PET-OMAD-S (machine-learned potential) predicts that ordered KAl$_{0.5}$In$_{0.5}$Te$_2$ [I$\bar{4}$2m] has a G$_H$ of 12.32 GPa, a Young's modulus E in the Hill approximation of 30.41 GPa, a highest Gamma-point phonon wavenumber of the calculated cell of 293.2 cm-1, an alloy formation enthalpy from the I4/mcm parent compounds KInTe$_2$ and KAlTe$_2$ of 2.908 meV atom⁻¹, a Poisson's ratio (Hill) of 0.235 and a polycrystalline P-wave velocity of 2.747 km/s.
GGA-PBEsol gives a (11$\bar{2}$0) surface slab of TaN (with a thickness of about 9 Å) an a of 2.871 Å, a lattice constant b of 5.064 Å, an average nearest-neighbor distance of 2.144 Å and an out-of-plane distance between the outermost atoms of 7.146 Å.
GGA-PBE gives S substituting for N (site 3 of 5) in B6N5P [Cm] (1 in 15) a ΔE$_{sub}$ of 5.59 eV.
DFT-LDA gives Sb₂SeSTe [Pm] an alloy formation enthalpy from the R3m parent compounds Sb$_2$Se$_2$Te and Sb$_2$S$_2$Te of 6.535 meV atom⁻¹.
LDA (VWN) gives Ru$_3$Ga (0001) [P6$_3$/mmc] (slab thickness = 10.8 Å) a calculated energy gap of 0.00 eV.
HSE06@PBE predicts that RbAuC$_2$N$_2$ [R$\bar{3}$] has a calculated energy gap of 4.25 eV.
revPBE gives Na$_2$CuF$_4$ [P2$_1$/c] a calculated energy gap of 1.06 eV.
DFT-LDA predicts that the (001) surface of Ta2NbC3 [I4/mmm] (20.2 Å film) (remark: doubtful: it includes the strain energy of another functional's geometry) has a surface formation energy of 1.90 J/m2.
GGA-PBE predicts that CuInSSe (11$\bar{2}$0) [P3m1] (slab thickness = 6.0 Å) (remark: doubtful: it includes the strain energy of another functional's geometry) has a surface formation energy of 0.24 J/m2.
MEAM (force field) gives Fe$_2$Co$_3$ (001) [I4/mmm] (slab thickness = 21.2 Å) a surface formation energy of 2.74 J/m2.
When WSSe (R3m) is measured, the optical gap is 1.77 eV (film, 1 layer, 295 K, micro-photoluminescence peak). DFT-LDA predicts that a two-dimensional crystal of WSSe [R3m] (1L nanosheet) has a calculated energy gap of 1.84 eV.
GGA-PBEsol gives β-Pt$_2$Si (10$\bar{1}$0) (slab thickness = 16.9 Å) a N(E) within ~0.2 eV of E$_F$ of 0.234 states/eV per atom.
MACE-MPA-0 (machine-learned potential) predicts that a two-dimensional crystal of VTeSe [P3m1] (1L nanosheet) (remark: doubtful: it includes the strain energy of another functional's geometry) has a formation energy from the elements of -0.53 eV per atom.
PET-OMat-S (machine-learned potential) gives Al$_3$AsSb$_2$ [I$\bar{4}$m2] a V/N of 27.9 Å3/atom.
In the lab, MoN (phase not stated) shows a work function of 5.33 eV (capacitor top electrode material). GGA-PBEsol gives WC-type MoN (11$\bar{2}$0) (slab thickness = 8.5 Å) a workfunction of 4.39 eV.
In the lab, PdSe2 (puckered pentagonal layered, Pbca) shows a work function of 4.88 eV (film, 20 layers, Kelvin probe force microscopy). GGA-PBEsol gives pyrite PdSe$_2$ (010) (slab thickness = 6.4 Å) a workfunction of 5.03 eV.